compound, space group, case, observed, theory, remark, result
Al3Mo2, #12, -, -, r²SCAN, -, density 6.019 g/cm³; mean distance to the nearest neighbour 2.639 Å; lattice constant a 9.226 Å; lattice constant b 3.539 Å; lattice constant c 6.335 Å; β of the conventional cell 133.3 °
Ag2HfLiNaS4, #111, +2% biaxial strain parallel to (001), -, GGA-PBEsol, -, calculated smallest direct gap 2.393 eV
BiCdNaSr, #216, -, -, r²SCAN, -, density 5.772 g/cm³; mean distance to the nearest neighbour 3.430 Å; lattice constant a 7.922 Å; mean distance from the Cd site to its 8 nearest neighbours 3.430 Å
Au4V, #12, -, "Au4V (I4/m): ordered moment 1 μB (for V, pulsed-field magnetization)", r²SCAN, -, density of states within about 0.4 eV of the Fermi level 0.450 states/eV per atom; highest zone-centre vibration of the computed cell 195.8 cm⁻¹; largest spin moment on one atom 2.444 μB
Cu6InGa, P-6m2, -, -, r²SCAN, -, volume 13.0 Å³/atom
Br6Li2Sn, #148, under 4 GPa, -, HSE06+D3, -, volume 23.0 Å³/atom
InRu2W, #123, -, -, HSE, -, calculated band gap 0.00 eV
F4O2Rb2S, #139, -, -, GGA-PBEsol, -, volume 16.6 Å³/atom
AuLuPd2, #12, -, -, r2SCAN+SOC, -, volume 17.1 Å³/atom
AsCa4ClSe2, #139, -, -, MACE-MPA-0 (machine-learned potential), -, bulk modulus 44 GPa
HfN2Ti2, #71, -, -, PET-OMat-S (machine-learned potential), -, bulk modulus 195 GPa
C2HfW2, #71, -, -, GGA-PBEsol, -, volume 12.6 Å³/atom
As5Ga6Sb, #25, -, -, PET-OMat-S+D3(BJ) (machine-learned potential), without LO-TO splitting, highest zone-center phonon 267 cm-1
TiSn, Pnma, -, -, r²SCAN, -, density 6.852 g/cm³; mean distance to the nearest neighbour 2.758 Å; lattice constant a 7.086 Å; lattice constant b 4.180 Å; lattice constant c 5.452 Å; mean distance from the Sn site to its 9 nearest neighbours 2.899 Å
Cu3AgIn, Cm, -, -, r²SCAN, -, mean distance from Ag to its 12 nearest neighbours 2.764 Å; mean distance from Cu to its 12 nearest neighbours 2.748 Å
MoSi2-type Ti2Pd, I4/mmm, -, -, HSE, -, formation energy -0.52 eV/atom
Ge3O2Se4, #1, -, -, r²SCAN, -, longest distance from Ge to its first shell of neighbours 1.787 Å
AlHfV, #129, -, -, r²SCAN, -, "density of states within about 0.2 eV of the Fermi level 0.812 states/eV per atom; Drude plasma energy (mean over directions) 4.436 eV; Drude plasma energy (in the basal plane) 4.760 eV; Drude plasma energy (along c) 3.704 eV; resistivity times mean free path, ρλ (mean over directions) 10.29 10⁻¹⁶ Ω m²; resistivity times mean free path, ρλ (in the basal plane) 8.793 10⁻¹⁶ Ω m²"
CdCu2O3, Pmmn, -, -, HSE03, "doubtful: a missing or small moment may come from starting with too little spin, or none", calculated band gap 0.00 eV
NO3Y3, #166, -, -, EV93, -, mean electronic relative permittivity 4.701; long-wavelength refractive index (mean over directions) 2.168; birefringence (extraordinary less ordinary index) 0.100
AgTaCl6, R-3, at 1.5 GPa, -, rev-vdW-DF2, -, calculated smallest direct gap 1.816 eV
I5In2K3, #139, -, -, GGA-PBEsol, -, electron effective mass 0.30 m_e
NTi3, #167, -, -, GGA-PBEsol, -, density of states within about 0.2 eV of the Fermi level 0.788 states/eV per atom; shear modulus (Hill average) 85.57 GPa; Young's modulus (Hill average) 219.3 GPa; elastic constant C11 281.6 GPa; elastic constant C12 104.5 GPa; elastic constant C13 110.8 GPa
fluorite calcium difluoride, -, optimized from an Immm cell, "formation enthalpy -1228 kJ/mol (fluorite, 298.15 K)", PBEsol+D3, -, formation energy -4.30 eV/atom